Simulation summary

zirconium diarsenide in I4/mmm by r2SCAN → cell volume per atom 19.4 Å^3/atom; vs experiment: ZrAs2 (Pnma): volume 18.87 Å³/atom (diffraction)
Rh2Ir7C in P-6m2 by r2SCAN → cell volume per atom 13.3 Å^3/atom
NbReO6 in R3 by r2SCAN → cell volume per atom 13.7 Å^3/atom
TaTcFeRu in F-43m by r2SCAN → cell volume per atom 14.6 Å^3/atom
LiAgSO4 in I-4 by r²SCAN+rVV10 → cell volume per atom 12.1 Å^3/atom
Rb2Ba4O in C222 by r²SCAN+rVV10 → cell volume per atom 64.8 Å^3/atom
TiVSi4 in F222 by PBEsol → cell volume per atom 13.1 Å^3/atom
Na2LiAuSe2 in Ibam by r2SCAN → cell volume per atom 23.5 Å^3/atom
Na2Cu2ZrS4 in C2/m by r2SCAN → cell volume per atom 18.5 Å^3/atom
TlNi2S3 in P-3m1 by r2SCAN → cell volume per atom 19.3 Å^3/atom
Cs3Sn2Br9 in Pnma by r²SCAN+rVV10 → cell volume per atom 35.9 Å^3/atom
NbWNO7 in Imm2 by r2SCAN → cell volume per atom 12.2 Å^3/atom
Cs2PdAs2 in Cmcm by r²SCAN+rVV10 → cell volume per atom 31.5 Å^3/atom
Pb2Sm2O7 in Fd-3m by r2SCAN → cell volume per atom 14.3 Å^3/atom
LaAgAl3 in I4mm by r2SCAN → cell volume per atom 21.1 Å^3/atom
KNaMo2O7 in P21 by r²SCAN+rVV10 → cell volume per atom 13.7 Å^3/atom
RaPoO3 in I4/mcm by r²SCAN+rVV10 → cell volume per atom 17.3 Å^3/atom
Li2NiCoO4 in P2/m by r²SCAN+U → cell volume per atom 8.2 Å^3/atom
Cs2CaSiO4 in P2_1/m by r2SCAN → cell volume per atom 18.7 Å^3/atom
SrHg3Ge in P4/nmm by r2SCAN → cell volume per atom 25.7 Å^3/atom
Cs2UO2Br4 in C2/m by r2SCAN → cell volume per atom 39.3 Å^3/atom; vs experiment: Cs2UO2Br4 (P21/c): volume 33.64 Å³/atom (diffraction)
ScFeIr6 in Fm-3m by r2SCAN → cell volume per atom 14.4 Å^3/atom
LuRh2Ge2 in I4/mmm by r2SCAN → cell volume per atom 17.0 Å^3/atom
LiNi2O4 in Imma by r²SCAN+U → cell volume per atom 9.2 Å^3/atom
Li3CuSi in P-6m2 by r²SCAN+rVV10 → cell volume per atom 16.0 Å^3/atom
Hg4Tl2In in R-3m by r2SCAN → cell volume per atom 28.0 Å^3/atom
bismuthyl fluoride in P2_13 by r2SCAN → cell volume per atom 16.7 Å^3/atom; vs experiment: BiOF (P4/nmm): volume 14.66 Å³/atom (diffraction)
La2RhN3 in Immm by r²SCAN+rVV10 → cell volume per atom 15.3 Å^3/atom
LuTi3H8 in Pm-3m by r2SCAN → cell volume per atom 7.9 Å^3/atom
rock-salt ytterbium(II) sulfide by r2SCAN → cell volume per atom 21.5 Å^3/atom; vs experiment: volume 22.87 Å³/atom (diffraction)
infinite-layer CaCuO2 by rev-vdW-DF2 → cell volume per atom 11.7 Å^3/atom
K3AuTe2 in R-3c by r²SCAN+rVV10 → cell volume per atom 40.3 Å^3/atom